Simulation summary

[PET-OMat-S (machine-learned potential)] O4TiW (space group Cmmm), under +4.5% shear between [010] and [100] (remark: doubtful: it relaxed to a cell whose proportions differ from the given one's by over 8%): strain energy per atom = 2.827 meV/atom, shear stress = 1.763 GPa
[PET-OMat-S (machine-learned potential)] Li2Sr (space group Fd-3m): incompressibility = 13 GPa
[GGA-PBE] ferroelectric orthorhombic zirconium dioxide (remark: doubtful: it includes the strain energy of another functional's geometry): E − E(P21/c) = 24.43 meV/atom
[PBE0] Hg3SSeTe (space group P3m1), +0.8% biaxial strain in the (0001) plane (remark: doubtful: the k-mesh, or the interpolation on it, may be too coarse): calculated electronic band gap = 0.66 eV
[r²SCAN] silicon diselenide (SiSe2) (space group P6222): a = 6.714 Å, cell length c = 7.316 Å, ρ = 3.245 g/cm3, avg. NN distance rNN = 2.298 Å, minimum distance from Si to any other atom = 2.298 Å [expt.: SiSe2 (phase not stated): density 3.665 g/cm³]
[PBE+D3(BJ)] zinc-blende ZnTe: cell volume per atom = 28.2 Å³ per atom [expt.: volume 28.22 Å³/atom (diffraction)]
[GGA-PBEsol] Al2As2GaP (space group P3m1): ε(0) = 12.3
[r²SCAN] MoSn2 (space group P6222): cell volume per atom = 19.5 Å³ per atom
[PET-OMat-S (machine-learned potential)] AuIn2Sb3 (space group Imm2): modulus of rigidity (Hill average) = 4.06 GPa, Hill-averaged Young's modulus = 11.77 GPa, Poisson's ratio (Hill) = 0.451, speed of sound (longitudinal, polycrystalline) = 2.671 km s⁻¹, aggregate shear-wave velocity VS = 0.797 km s⁻¹, Debye characteristic temperature from elastic data = 83.19 K
[GGA-PBEsol] orthorhombic lanthanum tantalate, +1.2% biaxial strain parallel to (001): strain energy per atom = 2.534 meV/atom, avg. in-plane stress (+ = tension) = 2.800 GPa
[PET-MAD-S 1.6 (machine-learned potential)] InN7Sc6 (space group Immm), under +2.25% shear between [100] and [001]: strain energy per atom = 2.276 meV/atom, shear stress = 2.889 GPa
[GGA-PBE] ordered Sc0.75Al0.25N (space group R-3m), [11-20] axis strained uniaxially by -1% (remark: doubtful: the gap is so narrow that the bands may be inverted): effective mass of electrons = 0.28 m₀
[GGA-PBE] α-gallium(III) nitride, [1-100] axis strained uniaxially by -1%: average Poisson strain = 0.235 %
[GFN1-xTB (tight binding)] C8Si7Ta (space group R3m), uniaxial strain ∥ [0001]: +2.4%, transverse dimensions constant (remark: doubtful: the average over energy may be far from the value at the Fermi level itself, and can even change the other way): density of states within about 0.4 eV of the Fermi energy = 0.158 states/eV per atom
[DFT-LDA] Cr3O6Ti (space group R3): total magnetic moment per atom = 0.20 μB/atom
[r²SCAN] Ag (space group Fm-3m), -2% uniaxial strain along [001]: density of states within about 0.2 eV of the Fermi energy = 0.262 states/eV per atom, mean Fermi velocity ⟨vF⟩ = 14.64 10⁵ m/s